{"compound": "Mg2In9Sn", "space_group": "P4/mmm", "method": "DFT (r2SCAN)", "bulk modulus [GPa]": 45}
{"compound": "Er6Cu16Al7", "space_group": "Fm-3m", "method": "DFT (r2SCAN)", "PDOS(E_F) of erbium 5d orbitals per eV per atom of Er": 0.91, "PDOS(E_F) of copper 3d orbitals per eV per atom of Cu": 0.11, "PDOS(E_F) of aluminum 3p orbitals per eV per atom of Al": 0.48}
{"compound": "LaMg2In", "space_group": "P4/mmm", "method": "DFT (r2SCAN)", "plasma energy ħω_p [eV]": 3.84, "rms electron group velocity at E_F [×10⁵ m/s]": 5.12, "figure of merit ρ_0λ [×10⁻¹⁶ Ω m²]": 17.7, "smallest principal plasma frequency [eV]": 3.51, "largest intraband plasma frequency [eV]": 3.99, "product of resistivity and electron mean free path along the most favourable axis [×10⁻¹⁶ Ω m²]": 16.2}
{"compound": "Tl2TbErSe4", "space_group": "P2/m", "method": "hybrid DFT (HSE06)", "remark": "4f levels left out", "calculated E_gap [eV]": 1.66}
{"compound": "LaPt3B", "space_group": "P4mm", "method": "DFT (r2SCAN)", "La-site V_zz [×10²¹ V/m²]": -3.39, "EFG asymmetry (La)": 0.00, "modulus of the lanthanum nuclear quadrupole coupling e²Qq/h [MHz]": 16.9, "highest-frequency La NQR line [MHz]": 3.61, "B-site V_zz [×10²¹ V/m²]": -0.62, "EFG asymmetry (B)": 0.00}
{"compound": "SrCa2Zn2In2", "space_group": "R-3m", "method": "DFT (r2SCAN)", "N(E_F) [per eV per atom]": 0.33}
{"compound": "Sr3LaIr8", "space_group": "R3m", "method": "DFT (r2SCAN)", "slope of ln(magnetic moment) vs. ln(volume)": 2.15, "bulk modulus under hydrostatic loading [GPa]": 167}
{"compound": "PdC10N2H8Cl4", "space_group": "P-1", "method": "r2SCAN+rVV10 shifted to the HSE06 gap", "photon energy at which the direct absorption coefficient reaches 1 μm⁻¹ [eV]": 4.09, "calculated energy difference ΔE (absorption onset minus band gap) [eV]": 0.50, "photon energy at which the direct absorption coefficient reaches 10 μm⁻¹ [eV]": 4.77, "direct optical absorption coefficient α at λ = 589 nm [per μm]": 0.00, "ideal PCE at 0.5 μm absorber thickness (direct transitions only) [%]": 0.2}
{"compound": "C16H14N2O10", "space_group": "P-1", "method": "r2SCAN+rVV10", "formation energy per atom [eV per atom]": -0.50}
{"compound": "Ca5In4Ge", "space_group": "P4/mmm", "method": "DFT (r2SCAN)", "real permittivity ε′ at 633 nm": -11, "imaginary relative permittivity (2nk) at 633 nm": 10}
{"compound": "CsTl4Sb2", "space_group": "Cmmm", "method": "r2SCAN+rVV10", "unscreened plasma energy of the conduction electrons [eV]": 2.90, "unscreened plasma energy (minimum over polarisation directions) [eV]": 2.54, "lowest bulk plasmon energy [eV]": 10.07, "plasmonic figure of merit −ε′/ε″ at 633 nm": 0.24, "total solar absorptance of an opaque surface [%]": 45, "luminous transmittance T_lum for a 10 nm thin film [%]": 27}
{"compound": "Sc2MgZrN", "space_group": "P4/mmm", "method": "DFT (r2SCAN)", "PDOS(E_F) of scandium 3d orbitals per eV per atom of Sc": 0.58, "PDOS(E_F) of zirconium 4d orbitals per eV per atom of Zr": 0.77, "PDOS(E_F) of nitrogen 2p orbitals per eV per atom of N": 0.036}
{"compound": "ordered Y3SiSe1.5S0.5", "space_group": "C2/m", "method": "DFT (r2SCAN)", "Si-site V_zz [×10²¹ V/m²]": 0.14, "EFG asymmetry (Si)": 0.37, "S-site V_zz [×10²¹ V/m²]": -1.19, "EFG asymmetry (S)": 0.05, "modulus of the sulfur nuclear quadrupole coupling e²Qq/h [MHz]": 2.00, "highest-frequency S NQR line [MHz]": 1.00}
{"compound": "C4H9ClN2", "space_group": "C2/c", "method": "r2SCAN+rVV10", "V/N [Å³/atom]": 9.0, "experiment": "volume = 9.49 Å³/atom (293 K, diffraction)"}
{"compound": "Sc4GeTeSe2", "space_group": "P2/m", "method": "DFT (r2SCAN)", "electron occupation of the 3d subshell per scandium atom": 1.9, "occupied Sc 3d band center relative to the Fermi level [eV]": -2.92, "electron occupation of the 4s subshell per germanium atom": 1.5, "occupied Ge 4s band center relative to the Fermi level [eV]": -8.82, "electron occupation of the 4p subshell per germanium atom": 3.4, "occupied Ge 4p band center relative to the Fermi level [eV]": -2.26}
{"compound": "Na6HgTe4", "space_group": "Imm2", "method": "r2SCAN+rVV10", "avg. Bader vol. (Na) [Å^3]": 10.8, "avg. Bader vol. (Hg) [Å^3]": 31.3, "avg. Bader vol. (Te) [Å^3]": 58.0}